Simulation summary

Calculations on Sr2CrCl6 (C2) with r2SCAN+U (remark: the magnetic order is undecided) yield a maximum local moment m_max of 3.45 Bohr magnetons, a saturation magnetization of 0.16 T and a min(E_non-FM) − E_FM of 0.0 meV per magnetic atom.

With DFT-r2SCAN, we obtain for LiOsMoO6 (R3) a maximum local moment m_max of 0.89 Bohr magnetons, a saturation magnetization of 0.00 T, an abs(P(E_F)) of 0.0 % and a min(E_non-FM) − E_FM of -140 meV per magnetic atom.

Calculations on Ba2ZrMoO6 (P42/mmc) with r2SCAN+U yield a maximum local moment m_max of 1.14 Bohr magnetons, a saturation magnetization of 0.00 T and a min(E_non-FM) − E_FM of -19 meV per magnetic atom.

With r2SCAN+rVV10, we obtain for Tl2MnO4 (C2/m) a maximum local moment m_max of 1.38 Bohr magnetons, a saturation magnetization of 0.00 T and a min(E_non-FM) − E_FM of -13.7 meV per magnetic atom.

As measured, Mn3Ge (hexagonal, breathing kagome, P63/mmc) has an ordered moment of 2.2 μB (for Mn, 10 K, polarized neutron diffraction). Calculations on Mn3Ge (I4mm) with DFT-r2SCAN yield a maximum local moment m_max of 3.49 Bohr magnetons and an abs(P(E_F)) of 0.0 %.

Calculations on Mn7O8 (Fm-3m) with PBE+U yield a maximum local moment m_max of 4.26 Bohr magnetons, a saturation magnetization of 0.20 T and a min(E_non-FM) − E_FM of -43 meV per magnetic atom.

Calculations on FeCrO4(OH) (C2/c) with r2SCAN+U yield a maximum local moment m_max of 3.97 Bohr magnetons, a saturation magnetization of 0.00 T and a min(E_non-FM) − E_FM of -102 meV per magnetic atom.

Calculations on RbFe2F6 (Imma) with r2SCAN+U yield a maximum local moment m_max of 4.06 Bohr magnetons, a saturation magnetization of 0.00 T and a min(E_non-FM) − E_FM of -40 meV per magnetic atom.